DFT results

Task: estimate the r2SCAN meta-GGA result for Pb8Zn3F22 [P21/c, No. 14].
Answer: density 7.74 g/cm³, energy above competing phases 3 meV/atom and cohesive energy 3.97 eV/atom

Q: What does VASP (PBEsol with hybrid band edges) give for GaSe with 10^17.5 cadmium dopant atoms per cubic centimetre, synthesized at 600 °C with the anion share set to 1?
A: The log10 of the holes per cm³ is 16.54, the log10 of the compensating charge per cm³ is 16.63, the log10 of the solubility per cm³ is 16.54 and the supersaturation is 0.315 eV.

Q: What does r2SCAN+rVV10 give for Hg4In3Ga5S16 [I-4, No. 82]?
A: The net moment is 0.00 μB/atom.

Task: estimate the DFT code (PBE) result for GaInP2 on −0.8%-strained GaInAs2 (cation first) (remark: positive if it keeps its carrier in the second material).
Answer: valence band offset 0.246 eV and conduction band offset 0.558 eV

Q: What does our DFT code (PBEsol) give for Si(001) with 1 Si removed and 1 Hf, 1 N and 1 H atoms added (configuration 144895)?
A: The energy from the start is -0.31 eV.

Task: estimate the DFT (PBE) result for the CsLiPt3Ga4(001) surface [P4/mmm, No. 123] (another cut).
Answer: surface energy 0.37 J/m2

Task: estimate the DFT code (PBEsol) result for Ru: the Ru(0001) surface with 2 O and 1 H added, structure 1f3bbc.
Answer: energy from the start -0.38 eV

Q: What does r2SCAN meta-GGA give for Tb2Ni2Cd [P4/mbm]?
A: The energy of formation is -0.42 eV/atom.

Task: estimate the r2SCAN+rVV10 result for ZnIn2S4 [I-4].
Answer: energy of formation -0.81 eV/atom

Task: estimate the r2SCAN+rVV10 result for GdSBr [Pmmn].
Answer: exfoliation energy 13.2 meV/Å² and exfoliation energy without the dispersion term 2.0 meV/Å²

Q: What does HSE06 hybrid DFT give for TlLaOF2 [P4/nmm]?
A: The calculated band gap is 3.27 eV.

Task: estimate the VASP (PBE) result for the Cu film deposited at 3.5 ML/s on the Rh(100) substrate held at 400 K.
Answer: terrace barrier 0.561 eV, descent barrier 0.402 eV, log10 of the islands per cm² 12.82, seed left bare at 1 ML 8.00 % and atoms swapped into the seed 0.0 %

Task: estimate the Quantum ESPRESSO (PBE, equivalent core) result for the S-bridged Si dimer terminated by H (left) and OH (right).
Answer: O 1s shift 0.11 eV, Si 2p shift of the left atom 0.49 eV and Si 2p shift of the right atom 1.40 eV

Q: What does r2SCAN meta-GGA give for W2MoC3 [R32, No. 155]?
A: The volume is 10.4 Å³/atom.

Task: estimate the r2SCAN meta-GGA result for LuCuO2 [R-3m, No. 166].
Answer: calculated band gap 2.74 eV

Q: What does r2SCAN+rVV10 give for the (112) surface of Th2RuSnGe2 [Imm2]?
A: The surface energy is 1.08 J/m2.

Q: What does HSE06 hybrid DFT give for MoTeO6 [R-3]?
A: The calculated least direct gap is 3.47 eV.

Q: What does HSE06 defect energies with mass action give for WS2 with 10^20.38 niobium dopant atoms per cubic centimetre, synthesized at 1100 °C with the anion share set to 0.75?
A: The log10 of the holes per cm³ is 20.38 and the supersaturation is -0.169 eV.

Task: estimate the vdW-DF3-opt2 result for SrCd2Br6 [R-3, No. 148].
Answer: energy of formation -1.28 eV/atom

Q: What does BEEF-vdW against the same mixture give for Zr5Ga4 [P63/mcm] (compare: mixture)?
A: The energy in BEEF-vdW above the mixture of its competing phases is 19 meV per atom.

Task: estimate the VASP (PBEsol) result for carbon-doped GaAs with a dopant concentration of 10^16.4 cm⁻³, annealed at 400 °C after growth at 500 °C, an anion share of 0.2 and a hydrogen pressure of 10^−1 bar.
Answer: log10 of the holes per cm³ 16.60, log10 of the solubility per cm³ 10.78 and supersaturation 0.864 eV

Q: What does r2SCAN meta-GGA give for hieratite (K2SiF6)?
A: The energy of formation is -3.42 eV/atom.
Experimentally, it has a formation enthalpy of -2956 kJ/mol, or -3.404 eV/atom (298.15 K, National Bureau of Standards evaluated thermochemical data).

Task: estimate the r2SCAN meta-GGA result for the YbRhGe(210) surface [Pnma, No. 62].
Answer: surface energy 1.34 J/m2

Task: estimate the HSE (33% exact exchange) defect energies in mass action result for SnS, doped with 10^20 cm⁻³ Na, grown at 700 °C with anion share 1.
Answer: log10 of the holes per cm³ 20.05, log10 of the solubility per cm³ 20.22 and supersaturation -0.0932 eV

Q: What does HSE06 hybrid DFT give for ZnSc2S4 [Fd-3m]?
A: The calculated band gap is 1.57 eV.
Experimentally, ZnSc2S4 (Fd-3m) has an optical gap of 2.1 eV (at 300 K, by optical measurement).

Q: What does r2SCAN meta-GGA give for BaLa2O4 [Fd-3m, No. 227]?
A: The energy of formation is -3.41 eV/atom.

Task: estimate the r2SCAN meta-GGA result for delafossite AgAlO2 [R-3m, No. 166].
Answer: density 6.29 g/cm³, energy above competing phases -59 meV/atom and cohesive energy 5.22 eV/atom

Q: What does VASP (PBE, initial state) give for the Br–Si(O)–S–Si–H dimer (ε = +1%)?
A: The Si 2p shift of the right atom is 0.09 eV.

Task: estimate the DFT code (PBE) result for Pt3Pd/Re/Pt(111), 200 °C.
Answer: d-band centre -2.94 eV, lowest exchange energy with the second layer -0.02 eV, C-O stretch of atop CO 2052 cm⁻¹ and desorption temperature 449 K

Q: What does r2SCAN meta-GGA give for SnNbS2 [P3m1, No. 156]?
A: The energy of formation is -0.95 eV/atom.

Q: What does r2SCAN meta-GGA give for Th3Au [P4/mmm, No. 123]?
A: The net moment is 0.00 μB/atom.

Q: What does r2SCAN meta-GGA give for ZrNiSi [Pnma, No. 62]?
A: The density is 6.64 g/cm³, the energy above competing phases is -36 meV/atom, the cohesive energy is 5.94 eV/atom and the states at Fermi level is 0.16 per eV per atom.